Compound & Space group & System & measured & Functional & Remark & Result \\
\hline
monoclinic SiO$_2$ & P2$_1$/c, #14 & ε$_{biax}$ = -1.5% in the (100) plane & unstrained SiO2 (amorphous, fused quartz): density 2200 kg/m³ (298 K) & GGA-PBEsol & - & a 14.00 angstrom; mass density 2.088 g cm⁻³; average nearest-neighbor distance ⟨d$_{NN}$⟩ 1.614 angstrom; minimum first-shell distance around Si 1.603 angstrom; distance from silicon to the furthest atom in its first coordination sphere 1.628 angstrom; out-of-plane strain normal to (100) 0.188 % \\
rhombohedral intermetallic Mg$_2$NiCu$_3$ & R$\bar{3}$m, #166 & - & - & r²SCAN & - & a 4.853 angstrom; lattice constant c 12.09 angstrom; mass density 6.016 g cm⁻³; average nearest-neighbor distance ⟨d$_{NN}$⟩ 2.570 angstrom \\
orthorhombic GeCl$_2$F$_3$I & Cmce, #64 & under 0.5 GPa pressure & - & rVV10 & - & a 6.304 angstrom; b lattice parameter 8.268 angstrom; lattice constant c 23.80 angstrom; mass density 3.506 g cm⁻³; average nearest-neighbor distance ⟨d$_{NN}$⟩ 2.074 angstrom; ⟨d$_{NN}$⟩ (Ge site, 3-fold coordination) 1.729 angstrom \\
monoclinic Al$_3$In$_3$As$_4$Sb$_2$ & Cm, #8 & - & - & r²SCAN & - & a 15.86 angstrom; b lattice parameter 4.259 angstrom; lattice constant c 10.22 angstrom; mass density 4.840 g cm⁻³; average nearest-neighbor distance ⟨d$_{NN}$⟩ 2.555 angstrom; lattice angle β of the conventional cell 105.8 ° \\
trigonal CuZnO$_2$ (copper zinc oxide) & P3m1, #156 & ε_[1$\bar{1}$00] = -2%, uniaxial & - & r²SCAN & - & a 3.154 angstrom; lattice constant c 5.282 angstrom; mass density 5.785 g cm⁻³; average nearest-neighbor distance ⟨d$_{NN}$⟩ 1.937 angstrom; minimum first-shell distance around Zn 1.943 angstrom; distance from zinc to the furthest atom in its first coordination sphere 2.000 angstrom \\
fergusonite LuNbO4 & C2/c & +4.5% biaxial strain in the (001) plane & LuNbO4 (C2/c): a = 6.981, b = 10.827, c = 5.041 Å (single crystal, single-crystal X-ray diffraction, on the paper's own axes) & GGA-PBEsol & - & a 7.259 angstrom; b lattice parameter 11.26 angstrom; lattice constant c 5.106 angstrom; mass density 7.709 g cm⁻³; average nearest-neighbor distance ⟨d$_{NN}$⟩ 1.927 angstrom; minimum first-shell distance around Lu 2.246 angstrom \\
C4H12Al2B12Cl12 & P21/c & at 3 GPa & C4H12Al2B12Cl12 (P21/c): a = 8.907, b = 10.447, c = 14.033 Å (single crystal, 100 K, single-crystal X-ray diffraction, on the paper's own axes) & HSE06+D3 & - & a 8.487 angstrom; b lattice parameter 9.797 angstrom; lattice constant c 13.23 angstrom; mass density 2.033 g cm⁻³; average nearest-neighbor distance ⟨d$_{NN}$⟩ 1.513 angstrom; minimum first-shell distance around B 1.733 angstrom \\
trigonal intermetallic Mg$_3$Pd$_4$Ga$_2$ & P$\bar{3}$m1, #164 & ε$_{biax}$ = +2.4% in the (0001) plane & - & r²SCAN & - & a 4.481 angstrom; lattice constant c 8.227 angstrom; mass density 7.405 g cm⁻³; average nearest-neighbor distance ⟨d$_{NN}$⟩ 2.638 angstrom; minimum first-shell distance around Mg 2.639 angstrom; distance from magnesium to the furthest atom in its first coordination sphere 3.306 angstrom \\
monoclinic C$_6$H$_4$S$_4$ & P2$_1$/c, #14 & - & - & HSE06+D3 & - & a 13.82 angstrom; b lattice parameter 4.054 angstrom; lattice constant c 17.91 angstrom; mass density 1.698 g cm⁻³; average nearest-neighbor distance ⟨d$_{NN}$⟩ 1.304 angstrom; lattice angle β of the conventional cell 127.2 ° \\
tetragonal intermetallic Ta$_2$Ag$_9$Ni & P4/mmm, #123 & - & - & r²SCAN & - & a 4.119 angstrom; lattice constant c 12.03 angstrom; mass density 11.32 g cm⁻³; average nearest-neighbor distance ⟨d$_{NN}$⟩ 2.848 angstrom \\
orthorhombic ordered Mg$_6$AgAl$_{0.5}$Ga$_{0.5}$ & Cmmm, #65 & ε$_{biax}$ = -0.5% in the (001) plane & - & GGA-PBEsol & - & a 6.389 angstrom; b lattice parameter 15.84 angstrom; lattice constant c 6.446 angstrom; mass density 3.076 g cm⁻³; average nearest-neighbor distance ⟨d$_{NN}$⟩ 2.934 angstrom; minimum first-shell distance around Al 2.890 angstrom \\
hexagonal intermetallic TaRu$_2$ & P6$_4$22, #181 & - & - & r²SCAN & - & a 4.828 angstrom; lattice constant c 6.811 angstrom; mass density 13.88 g cm⁻³; average nearest-neighbor distance ⟨d$_{NN}$⟩ 2.651 angstrom \\
tetragonal intermetallic Zr$_2$MnAg & P4/mmm, #123 & under 7.5 GPa pressure & - & GGA-PBEsol & - & a 4.534 angstrom; lattice constant c 3.248 angstrom; mass density 8.585 g cm⁻³; average nearest-neighbor distance ⟨d$_{NN}$⟩ 2.789 angstrom; ⟨d$_{NN}$⟩ (Ag site, 8-fold coordination) 2.789 angstrom \\
orthorhombic intermetallic Fe$_6$In$_2$SnPb$_3$ & Imm2, #44 & under 6 GPa pressure & - & r²SCAN & not the ground state & a 5.286 angstrom; b lattice parameter 9.017 angstrom; lattice constant c 9.163 angstrom; mass density 9.923 g cm⁻³; average nearest-neighbor distance ⟨d$_{NN}$⟩ 2.645 angstrom; minimum first-shell distance around In 2.643 angstrom \\
monoclinic intermetallic Pd$_5$AuAgIn$_5$ & Cm, #8 & - & - & r²SCAN & - & a 9.640 angstrom; b lattice parameter 5.644 angstrom; lattice constant c 9.070 angstrom; mass density 9.496 g cm⁻³; average nearest-neighbor distance ⟨d$_{NN}$⟩ 2.756 angstrom; lattice angle β of the conventional cell 90.62 ° \\
tetragonal intermetallic HfFe$_2$Pd$_9$ & P4/mmm, #123 & ε$_{biax}$ = +2% in the (110) plane & - & GGA-PBEsol & - & a 3.891 angstrom; lattice constant c 11.83 angstrom; mass density 11.58 g cm⁻³; average nearest-neighbor distance ⟨d$_{NN}$⟩ 2.703 angstrom; minimum first-shell distance around Fe 2.703 angstrom; distance from iron to the furthest atom in its first coordination sphere 2.799 angstrom \\
tetragonal CSe$_2$ & P4$_2$/mnm, #136 & - & - & HSE06+D3 & - & a 5.822 angstrom; lattice constant c 6.318 angstrom; mass density 2.636 g cm⁻³; average nearest-neighbor distance ⟨d$_{NN}$⟩ 1.686 angstrom; minimum first-shell distance around C 1.686 angstrom; distance from carbon to the furthest atom in its first coordination sphere 1.686 angstrom \\
AuAgCl6 & P312 & +2.25% biaxial strain in the (0001) plane & - & HSE & - & a 6.389 angstrom; lattice constant c 5.807 angstrom; mass density 4.186 g cm⁻³; average nearest-neighbor distance ⟨d$_{NN}$⟩ 2.390 angstrom; minimum first-shell distance around Cl 2.338 angstrom; distance from chlorine to the furthest atom in its first coordination sphere 2.758 angstrom \\
TiW2Mn & P4/nmm & +2.4% biaxial strain in the (001) plane & - & r²SCAN & - & a 4.449 angstrom; lattice constant c 6.067 angstrom; mass density 13.01 g cm⁻³; average nearest-neighbor distance ⟨d$_{NN}$⟩ 2.665 angstrom; minimum first-shell distance around W 2.675 angstrom; distance from tungsten to the furthest atom in its first coordination sphere 3.168 angstrom \\
monoclinic intermetallic MnFe$_3$PtNi$_3$ & Cm, #8 & - & - & GGA-PBEsol & not the ground state & a 8.746 angstrom; b lattice parameter 5.050 angstrom; lattice constant c 4.406 angstrom; mass density 10.75 g cm⁻³; average nearest-neighbor distance ⟨d$_{NN}$⟩ 2.480 angstrom; lattice angle β of the conventional cell 109.5 ° \\
monoclinic PbCr$_3$SnO$_9$ (lead chromium tin oxide) & Cc, #9 & - & - & PBE+U & - & a 7.898 angstrom; b lattice parameter 17.81 angstrom; lattice constant c 6.884 angstrom; lattice angle β of the conventional cell 120.5 ° \\
monoclinic ordered In$_{0.75}$Al$_{0.25}$P$_{0.75}$As$_{0.25}$ & Cm, #8 & ε$_{biax}$ = -1.2% in the (010) plane & - & r²SCAN & - & a 8.174 angstrom; b lattice parameter 8.328 angstrom; lattice constant c 7.056 angstrom; mass density 4.564 g cm⁻³; average nearest-neighbor distance ⟨d$_{NN}$⟩ 2.442 angstrom; minimum first-shell distance around Al 2.359 angstrom \\
orthorhombic intermetallic Pd$_5$Bi & Cmme, #67 & ε_[100] = +2.25%, uniaxial & - & r²SCAN & - & a 5.860 angstrom; b lattice parameter 7.770 angstrom; lattice constant c 8.671 angstrom; mass density 12.47 g cm⁻³; average nearest-neighbor distance ⟨d$_{NN}$⟩ 2.799 angstrom; minimum first-shell distance around Pd 2.781 angstrom \\
Sc2Au2Cd3 & R-3m & - & - & r²SCAN & - & a 4.813 angstrom; lattice constant c 21.59 angstrom; mass density 9.443 g cm⁻³; average nearest-neighbor distance ⟨d$_{NN}$⟩ 2.799 angstrom; minimum first-shell distance around Cd 2.772 angstrom; distance from cadmium to the furthest atom in its first coordination sphere 3.213 angstrom \\